Calculated properties

Calculations on IrRuZnGa (F-43m) (+2% biaxial strain in the (110) plane) with OFR2 yield a calculated VBM–CBM gap of 0.00 eV.
Calculations on C2H8ClNOGe (P-1, triclinic) with evGW0@PBEsol yield a calculated VBM–CBM gap of 6.90 eV.
With evGW@r2SCAN, we obtain for Ag2O3 (Fdd2) (+2% biaxial strain in the (100) plane, other dimensions held) a calculated VBM–CBM gap of 1.47 eV.
Calculations on WSr3O6 (C2/m, monoclinic) ((010)-plane biaxial strain: +2%, cell clamped out of plane) with PBEsol yield a calculated VBM–CBM gap of 2.85 eV.
With LAK, we obtain for Ir3W (Pm-3m, cubic) a calculated VBM–CBM gap of 0.00 eV.
With optB88-vdW, we obtain for Hg5SnSe3TeS2 (Cm, monoclinic) a calculated VBM–CBM gap of 0.00 eV.
Calculations on RhRuP (F-43m, cubic) with HSE06 yield a calculated VBM–CBM gap of 0.00 eV.
With PBEsol, we obtain for BiLuMg2O6 (R3, rhombohedral) a calculated VBM–CBM gap of 1.63 eV.
Calculations on VZr2HfN4 (C2, monoclinic) with HSE06 yield a calculated VBM–CBM gap of 0.00 eV.
In the lab, unstrained CaAl2S4 (Fddd) shows a band gap of 4.63 eV (single crystal, 300 K, optical energy gap). Calculations on CaAl2S4 (I422) (-1.6% uniaxial strain along [100]) with GW (G0W0 from r2SCAN) yield a calculated VBM–CBM gap of 5.36 eV.
Experiment gives AlLaO3 (R-3c) a band gap of 5.6 eV (single crystal, optical measurement). Calculations on rhombohedral AlLaO3 (R-3c, rhombohedral) with r2SCAN0 yield a calculated VBM–CBM gap of 6.63 eV.
Calculations on Zn2Pb3CdO6 (Cmm2, orthorhombic) with evGW@r2SCAN yield a calculated VBM–CBM gap of 1.92 eV.
Calculations on C6H10ClNPbS2 (P-1, triclinic) with DD-PBE0 yield a calculated VBM–CBM gap of 5.14 eV.
Calculations on Y3InAlN5 (R3m) with HSE06 yield a calculated VBM–CBM gap of 2.03 eV.
Calculations on MgLa2Te4 (R-3m) with LDA yield a calculated VBM–CBM gap of 1.27 eV.
Calculations on KHgF3 (Pm-3m) with HSE06 yield a calculated VBM–CBM gap of 2.28 eV.
Experiment gives Bi2BaO6 (P-31m) an optical gap of 2.6 eV (diffuse reflectance). Calculations on Bi2BaO6 (P-31m, trigonal) with HISS yield a calculated VBM–CBM gap of 3.45 eV.
Calculations on Ni7LaO12 (Im-3, cubic) (in the unit cell of LuNi7O12) with N12 yield a calculated VBM–CBM gap of 0.00 eV.
Calculations on K2NiF4-type Ca2SiO4 (external pressure of 16 GPa) with LDA yield a calculated VBM–CBM gap of 4.14 eV.
With r2SCAN0, we obtain for Al6GaInAs8 (Cm, monoclinic) a calculated VBM–CBM gap of 2.82 eV.
Calculations on ZnCdTe2 (P-4m2) with HSE06 yield a calculated VBM–CBM gap of 1.88 eV.
Calculations on SnInV6 (Pm-3, cubic) with r²SCAN yield a calculated VBM–CBM gap of 0.00 eV.
Calculations on Ga5CoZr (P4/mmm, tetragonal) with HSE06 yield a calculated VBM–CBM gap of 0.00 eV.
Calculations on Sn6AuCu3 (R-3m, rhombohedral) (in the unit cell of Pd3AuSn6) with HSE06 yield a calculated VBM–CBM gap of 0.00 eV.
With HSE06, we obtain for In2Si2O7 (C2/m) (-4.5% biaxial strain in the (010) plane, other dimensions held) a calculated VBM–CBM gap of 5.39 eV.
With HISS, we obtain for TiRu4W3 (I4/mmm, tetragonal) a calculated VBM–CBM gap of 0.00 eV.
With PBEsol, we obtain for Pb3SeTe2 (Immm) a calculated VBM–CBM gap of 0.40 eV.
With HISS, we obtain for SrPd2Si2 (P4/nmm) a calculated VBM–CBM gap of 0.00 eV.
With r2SCAN+D3(BJ), we obtain for Cu4Sb4Se3STe4 (Pm, monoclinic) a calculated VBM–CBM gap of 0.52 eV.
With HSE06+D3, we obtain for C6H5NO2 (P-1, triclinic) a calculated VBM–CBM gap of 4.51 eV.
With MS0, we obtain for Pt3Cr2 (I4/mmm, tetragonal) a calculated VBM–CBM gap of 0.00 eV.
Calculations on Cu3Cd2AsO6 (C2/m) with HSE12s yield a calculated VBM–CBM gap of 1.71 eV.